DFT results

Compound, Symmetry, Functional, Volume [Å³ per atom], observed
Ba-Ir-Zn compound Ba13Ir2Zn4, Immm, r²SCAN, 46.4, -
VCo2B4 (vanadium cobalt boride), P42/mmc, r²SCAN, 7.7, -
magnesium silver antimonide, P-62m, r²SCAN, 22.5, MgAgSb (I-4c2): volume 22.27 Å³/atom (diffraction)
LiB12C2, Pm, r²SCAN, 7.7, -